Task: estimate the PBEsol, Reuss's bound at 300 K result for BaAu2Si2 [I4/mmm].
Answer: PBEsol Reuss bulk modulus K_R at 300 K 83.9 GPa

Q: What does PBEsol, Reuss's bound at 300 K give for D024 TiPt3 [P63/mmc]?
A: The PBEsol Reuss bulk modulus K_R at 300 K is 256.1 GPa.

Task: estimate the PBEsol, Reuss's bound at 300 K result for PaRu [Cmcm].
Answer: PBEsol Reuss bulk modulus K_R at 300 K 155 GPa

Task: estimate the PBEsol, Reuss's bound at 300 K result for Heusler HoPd2Pb.
Answer: PBEsol Reuss bulk modulus K_R at 300 K 104.1 GPa

Q: What does PBEsol, Reuss's bound at 300 K give for Na3Y(BO3)2 [P212121]?
A: The PBEsol Reuss bulk modulus K_R at 300 K is 60.3 GPa.

As measured, ErPO4 (I41/amd) has a bulk modulus of 168 GPa.
Q: What does PBEsol, Reuss's bound at 300 K give for ErPO4 [Cmcm]?
A: The PBEsol Reuss bulk modulus K_R at 300 K is 121 GPa.

Task: estimate the PBEsol, Reuss's bound at 300 K result for Zr5Ir3N [P6_3/mcm].
Answer: PBEsol Reuss bulk modulus K_R at 300 K 190.1 GPa

Task: estimate the PBEsol, Reuss's bound at 300 K result for CaIrIn4 [Pmma].
Answer: PBEsol Reuss bulk modulus K_R at 300 K 68.8 GPa

Q: What does PBEsol, Reuss's bound at 300 K give for MgPd5As [P4/mmm]?
A: The PBEsol Reuss bulk modulus K_R at 300 K is 150.5 GPa.

Task: estimate the PBEsol, Reuss's bound at 300 K result for Nb5B3C [Cmcm].
Answer: PBEsol Reuss bulk modulus K_R at 300 K 251.8 GPa

Task: estimate the PBEsol, Reuss's bound at 300 K result for Ti5Si3N [P6_3/mcm].
Answer: PBEsol Reuss bulk modulus K_R at 300 K 165.8 GPa

Q: What does PBEsol, Reuss's bound at 300 K give for YRu2Si2 [I4/mmm]?
A: The PBEsol Reuss bulk modulus K_R at 300 K is 158 GPa.

Q: What does PBEsol, Reuss's bound at 300 K give for Zr2TaCN2 [P-3m1]?
A: The PBEsol Reuss bulk modulus K_R at 300 K is 271 GPa.

Task: estimate the PBEsol, Reuss's bound at 300 K result for NiGa5 [I4/mcm].
Answer: PBEsol Reuss bulk modulus K_R at 300 K 82 GPa

Q: What does PBEsol, Reuss's bound at 300 K give for Sc2Re3Al [P6_3/mmc]?
A: The PBEsol Reuss bulk modulus K_R at 300 K is 187.9 GPa.

Task: estimate the PBEsol, Reuss's bound at 300 K result for CaNbN2 [R-3m].
Answer: PBEsol Reuss bulk modulus K_R at 300 K 196 GPa